DFT results

1. CaRh2C2 [Fddd]: DFT (LDA) (remark: doubtful: it includes the strain energy of another functional's geometry) enthalpy of formation 0.03 eV per atom
2. AuHg2BSe2S2 [Pmn21]: DFT-r2SCAN K0 49 GPa
3. ScGe2SbS5 [Cm, no. 8]: DFT-PBEsol volume per atom 21.6 Å³ per atom
4. CsLi2F3 [I4/mmm, no. 139]: DFT-r2SCAN enthalpy of formation -3.01 eV per atom
5. Sr2AsBr [R-3m, no. 166]: DFT-PBEsol enthalpy of formation -1.65 eV per atom
6. CdZn4Se4Te [Imm2, no. 44], at 0.5 GPa: DFT-r2SCAN (remark: without LO-TO splitting) ω_max(Γ) 230 1/cm
7. Cu2InCoSe4 [I-42m, no. 121]: DFT-PBEsol volume per atom 21.6 Å³ per atom
8. SrBi2O4 [R-3m, no. 166], +4.5% uniaxial strain along [11-20], other dimensions held: GW (G₀W₀@HSE06) calculated band gap Eg 3.51 eV
9. Ta3Pb [Cmmm]: DFT-PBEsol volume per atom 18.7 Å³ per atom
10. BaCu2AsP [I4mm, no. 107]: PET-OMAD-S (machine-learned potential) enthalpy of formation -0.54 eV per atom
11. 2H-ScCuO2: DFT-r2SCAN volume per atom 12.7 Å³ per atom [experimental value: volume = 12.79 Å³/atom (300 K, diffraction)]
12. IrPTe [Pca2_1, no. 29], on the lattice of IrAsTe: DFT-HSE06 calculated band gap Eg 1.45 eV